Simulation summary

AgPt$_{3}$ (space group Cmmm, No. 65) (uniaxial [001] strain of -1.5%) was studied in PBE+SOC, where its density of states within about 0.2 eV of the Fermi energy equals 0.869 states/eV per atom. Mn$_{2}$Te$_{3}$ (space group R$\bar{3}$c, No. 167) ((0001) biaxial strain, ε = -0.8%) was studied in WC, where its density of states within about 0.2 eV of the Fermi energy equals 0.742 states/eV per atom and its maximum spin magnetic moment on a single atom equals 2.691 μ_B. Within DFT (LDA), NbTe2 (space group R3m) (on the lattice of MoTe2) is found to have a density of states within about 0.2 eV of the Fermi energy of 1.052 states/eV per atom and a mean magnitude of the group velocity on the Fermi surface of 2.146 10⁵ m/s. Within DFT (LDA), Ge$_{2}$V$_{2}$Te$_{5}$ (space group P$\bar{3}$m1, No. 164) is found to have a density of states within about 0.2 eV of the Fermi energy of 0.865 states/eV per atom, a spin polarization near E$_{F}$ of 95.26 % and a maximum spin magnetic moment on a single atom of 2.562 μ_B. Within PBE+SOC, rock-salt tantalum carbide is found to have a density of states within about 0.2 eV of the Fermi energy of 0.325 states/eV per atom and a mean magnitude of the group velocity on the Fermi surface of 9.298 10⁵ m/s. Within DFT (PBE), MoPN3 (space group Amm2) (remark: doubtful) is found to have a density of states within about 0.2 eV of the Fermi energy of 0.177 states/eV per atom. InTaSe$_{2}$ (space group P$\bar{6}$m2, No. 187) (+3% shear, axes [0001] and [1$\bar{1}$00]) was studied in DFT (PBE), where its density of states within about 0.2 eV of the Fermi energy equals 0.456 states/eV per atom, its mean magnitude of the group velocity on the Fermi surface equals 4.477 10⁵ m/s, its energy difference ΔE with respect to the unstrained lattice equals 0.273 meV atom⁻¹ and its shearing stress equals 0.103 GPa. zinc-blende niobium nitride (space group F$\bar{4}$3m, No. 216) was studied in revTPSS, where its density of states within about 0.2 eV of the Fermi energy equals 0.708 states/eV per atom, its mean magnitude of the group velocity on the Fermi surface equals 3.595 10⁵ m/s and its E − E$_{rocksalt}$ equals 366.0 meV atom⁻¹. Within MS2, L12 Ni3Ge (space group Pm-3m) (remark: doubtful) is found to have a density of states within about 0.2 eV of the Fermi energy of 0.547 states/eV per atom. AuCuSn8 (space group C222) was studied in vdW-DF-cx (remark: doubtful), where its density of states within about 0.2 eV of the Fermi energy equals 0.468 states/eV per atom. NiAs-type chromium monotelluride ((11$\bar{2}$0) biaxial strain, ε = +2.4%) was studied in DFT (PBEsol), where its density of states within about 0.2 eV of the Fermi energy equals 0.687 states/eV per atom, its spin polarization near E$_{F}$ equals 37.58 %, its maximum spin magnetic moment on a single atom equals 3.161 μ_B, its energy difference ΔE with respect to the unstrained lattice equals 4.372 meV atom⁻¹ and its average in-plane stress (tensile positive) equals 1.674 GPa. Measurements on unstrained CrTe (NiAs type, P63/mmc) find an ordered moment of 2.45 μB (for Cr). ZrTeSe (space group P3m1, No. 156) was studied in DFT (LDA), where its density of states within about 0.2 eV of the Fermi energy equals 0.275 states/eV per atom and its mean magnitude of the group velocity on the Fermi surface equals 4.507 10⁵ m/s. Ga$_{3}$NAs$_{2}$ (space group P3m1, No. 156) (uniaxial [0001] strain of -1%) was studied in PBE+D4, where its density of states within about 0.2 eV of the Fermi energy equals 0.101 states/eV per atom. Within DFT (PBEsol), CoFe$_{2}$Mn (space group Cmmm, No. 65) ((100) biaxial strain, ε = +1.5%) is found to have a density of states within about 0.2 eV of the Fermi energy of 1.187 states/eV per atom, a mean magnitude of the group velocity on the Fermi surface of 2.512 10⁵ m/s, a spin polarization near E$_{F}$ of 10.40 %, a maximum spin magnetic moment on a single atom of 2.397 μ_B, an energy difference ΔE with respect to the unstrained lattice of 4.023 meV atom⁻¹ and an average in-plane stress (tensile positive) of 4.175 GPa. Within DFT (r2SCAN), rutile iridium oxide (uniaxial [110] strain of -2%) is found to have a density of states within about 0.2 eV of the Fermi energy of 0.466 states/eV per atom, an energy difference ΔE with respect to the unstrained lattice of 6.736 meV atom⁻¹ and a uniaxial stress (+ tensile, − compressive) of -10.29 GPa. Within LAK, AlTaN$_{2}$ (space group P$\bar{3}$m1, No. 164) is found to have a density of states within about 0.2 eV of the Fermi energy of 0.201 states/eV per atom and a mean magnitude of the group velocity on the Fermi surface of 5.440 10⁵ m/s. ZnMnO$_{2}$ (space group P3m1, No. 156) (uniaxial [1$\bar{1}$00] strain of +1.6%, laterally clamped) was studied in DFT (PBEsol) (remark: not the ground state), where its density of states within about 0.2 eV of the Fermi energy equals 0.104 states/eV per atom, its spin polarization near E$_{F}$ equals 77.72 %, its maximum spin magnetic moment on a single atom equals 4.361 μ_B, its energy difference ΔE with respect to the unstrained lattice equals 1.594 meV atom⁻¹ and its uniaxial stress (+ tensile, − compressive) equals 2.738 GPa. VReS4 (space group P-6m2, #187) was studied in WC, where its density of states within about 0.2 eV of the Fermi energy equals 0.817 states/eV per atom. Within DFT (LDA), Sn$_{3}$CdS$_{4}$ (space group P4mm, No. 99) (P = 4 GPa) is found to have a density of states within about 0.2 eV of the Fermi energy of 0.262 states/eV per atom. nickel (Ni) was studied in revPBE, where its density of states within about 0.2 eV of the Fermi energy equals 1.580 states/eV per atom, its mean magnitude of the group velocity on the Fermi surface equals 2.960 10⁵ m/s, its spin polarization near E$_{F}$ equals -78.71 %, its maximum spin magnetic moment on a single atom equals 0.671 μ_B, its direction-averaged ω$_{p}$ equals 7.261 eV and its direction-averaged ρλ equals 4.021 10⁻¹⁶ Ω m². Experimentally, Ni (Fm-3m) has an ordered moment of 0.6 μB (for Ni, reduced to saturation at 0 K) and a plasma energy of 4.88 eV (Drude fit by eye to infrared optical constants). Experimentally, Ni (Fm-3m) has a product of resistivity and mean free path of 18.3 10⁻¹⁶ Ω m² (film, 295 K, by Fuchs' model, Fuchs-Sondheimer fit of resistivity against thickness). Within SCAN, HgMgSeTe (space group R3m) is found to have a density of states within about 0.2 eV of the Fermi energy of 0.301 states/eV per atom and a mean magnitude of the group velocity on the Fermi surface of 4.473 10⁵ m/s. Within MS2, Re$_{2}$S$_{3}$Se (space group P3m1, No. 156) is found to have a density of states within about 0.2 eV of the Fermi energy of 0.757 states/eV per atom. SnRh$_{2}$V (space group I4/mmm, No. 139) ((001) biaxial strain, ε = +1%) was studied in SCAN, where its density of states within about 0.2 eV of the Fermi energy equals 0.674 states/eV per atom, its mean magnitude of the group velocity on the Fermi surface equals 3.165 10⁵ m/s, its spin polarization near E$_{F}$ equals 60.41 %, its maximum spin magnetic moment on a single atom equals 1.672 μ_B, its energy difference ΔE with respect to the unstrained lattice equals 2.019 meV atom⁻¹ and its average in-plane stress (tensile positive) equals 2.479 GPa. Within DFT (PBEsol), InGa$_{2}$SbBi$_{2}$ (space group P3m1, No. 156) ((0001) biaxial strain, ε = +1.5%) is found to have a density of states within about 0.2 eV of the Fermi energy of 0.079 states/eV per atom, an energy difference ΔE with respect to the unstrained lattice of 3.834 meV atom⁻¹ and an average in-plane stress (tensile positive) of 1.248 GPa.